First-principles data

Nb2WV3C3 [R3]; vdW-DF-cx (remark: doubtful: the average over energy may be far from the value at the Fermi level itself, and can even change the other way); density of states within about 0.4 eV of the Fermi level 0.519 states/eV per atom
purple plague (gold dialuminide); PBEsol; density of states within about 0.4 eV of the Fermi level 0.302 states/eV per atom
AuCuSn8 [C222]; r2SCAN+D3(BJ)-ATM+SOC; density of states within about 0.4 eV of the Fermi level 0.400 states/eV per atom
MoGeSi [I4mm], point defect Ge_Mo^0, 27-atom supercell; AM05; density of states within about 0.4 eV of the Fermi level 0.268 states/eV per atom
diiron arsenide (Fe2As) [P4/nmm]; r2SCAN; density of states within about 0.4 eV of the Fermi level 0.581 states/eV per atom; spin polarisation near the Fermi level -35.97 %; largest spin moment on one atom 2.930 μB; vs experiment: ordered moment 1.28 μB (Cu2Sb type, for Fe, site M(I))
AgFeGa4Se8 [C2]; PBE; density of states within about 0.4 eV of the Fermi level 0.357 states/eV per atom; spin polarisation near the Fermi level -4.48 %; largest spin moment on one atom 3.217 μB
Ge5Si3C2 [Cm]; r2SCAN; density of states within about 0.4 eV of the Fermi level 0.064 states/eV per atom
Co3NiSi8 [Pm-3m], point defect Si_Co^0, 24-atom supercell; LDA; density of states within about 0.4 eV of the Fermi level 0.250 states/eV per atom
B6AlInP4As4 [P1]; PBEsol (remark: doubtful: the average over energy may be far from the value at the Fermi level itself, and can even change the other way); density of states within about 0.4 eV of the Fermi level 0.104 states/eV per atom
B2 AlRh, point defect Pt_Rh, Pt doping level: 12.5%; r2SCAN (remark: doubtful); density of states within about 0.4 eV of the Fermi level 0.363 states/eV per atom
Ti3Ta3Al2C4 [P3m1], point defect Hf_Ti (site 2 of 3), Hf doping level: 16.7%; PBE; density of states within about 0.4 eV of the Fermi level 0.314 states/eV per atom
TaMoS4 [P-6m2], point defect Cl_S (next to 3 Ta), biaxial ε∥ = -1% on (0001), 25% Cl; PBE+D3(BJ) (remark: doubtful: the average over energy may be far from the value at the Fermi level itself, and can even change the other way); density of states within about 0.4 eV of the Fermi level 0.056 states/eV per atom
InAuSb2 [P3m1]; r2SCAN; density of states within about 0.4 eV of the Fermi level 0.555 states/eV per atom
β-MoGe2 [I4/mmm]; PBE; density of states within about 0.4 eV of the Fermi level 0.269 states/eV per atom
manganese aluminium boride MAB phase; PBEsol; density of states within about 0.4 eV of the Fermi level 0.579 states/eV per atom; spin polarisation near the Fermi level 16.28 %; largest spin moment on one atom 0.342 μB; vs experiment: ordered moment 0.71 μB (for Mn, at 1.6 K, by neutron diffraction)
pyrite-type gold diantimonide, point defect V_Au^0, 24-atom supercell; PBE; density of states within about 0.4 eV of the Fermi level 0.476 states/eV per atom
tetrapalladium sulfide (Pd4S) [P-421c], point defect Pd_S^0, 40-atom supercell; vdW-DF2; density of states within about 0.4 eV of the Fermi level 0.675 states/eV per atom
Al3FeCo2Ni2 [I4mm], point defect V_Ni^0, 32-atom supercell; PBE; density of states within about 0.4 eV of the Fermi level 0.555 states/eV per atom; spin polarisation near the Fermi level -15.91 %; net spin moment of the cell 19.46 μB; largest spin moment on one atom 2.747 μB
CrMoCN [P-6m2], point defect Si_C, on 1 of 8 sublattice sites; r2SCAN; density of states within about 0.4 eV of the Fermi level 0.426 states/eV per atom
Ti3Mo3Al2C4 [P3m1]; RPBE; density of states within about 0.4 eV of the Fermi level 0.441 states/eV per atom
Ta4AlC3 [P63/mmc], Hg substituting for Al, 25% Hg; PBE; density of states within about 0.4 eV of the Fermi level 0.291 states/eV per atom
ZrTi3N4 [C2/m]; PBE; density of states within about 0.4 eV of the Fermi level 0.405 states/eV per atom
Sr3ZrTiRuO9 [P3m1], point defect La_Sr (site 2 of 3), La doping level: 11.1%; PBEsol; density of states within about 0.4 eV of the Fermi level 0.218 states/eV per atom; spin polarisation near the Fermi level -60.15 %; net spin moment of the cell 5 μB; largest spin moment on one atom 0.894 μB
AlB2-type hafnium diboride [P6/mmm], point defect V_B^0, 24-atom supercell; r2SCAN; density of states within about 0.4 eV of the Fermi level 0.225 states/eV per atom